1. Li2CdSiSe2STe (Cm), +2.4% biaxial strain in the (001) plane, other dimensions held: DD-r2SCANH computed smallest direct gap 3.089 eV
2. CuSiPS (R3m, rhombohedral): HSE computed smallest direct gap 1.775 eV
3. In2GaP2As (I-4m2, tetragonal): HSE computed smallest direct gap 1.227 eV
4. rhombohedral BaBiO3, +1.5% biaxial strain in the (11-20) plane: HSE (remark: doubtful: the cells may differ in a second way, such as a distortion that only some of them made, so their differences needn't come from the stated change) computed smallest direct gap 2.035 eV, energy relative to the unstrained cell 1.651 meV/atom
5. BaNb2O6 (C2/m), -1.6% uniaxial strain along [001]: HLE17 computed smallest direct gap 3.832 eV; vs experiment: unstrained BaNb2O6 (C2221): band gap 3.84 eV (powder, diffuse reflectance)
6. KAlSbH (R3m, rhombohedral), -2% biaxial strain in the (0001) plane: GGA-PBEsol computed smallest direct gap 2.084 eV
7. Rb3YBr6 (R-3, rhombohedral): HSE computed smallest direct gap 5.651 eV
8. alpha-AgGaO2, +1% uniaxial strain along [11-20]: DD-r2SCANH computed smallest direct gap 3.900 eV; vs experiment: unstrained AgGaO2 (β, cristobalite structure, Pna21): band gap 2.18 eV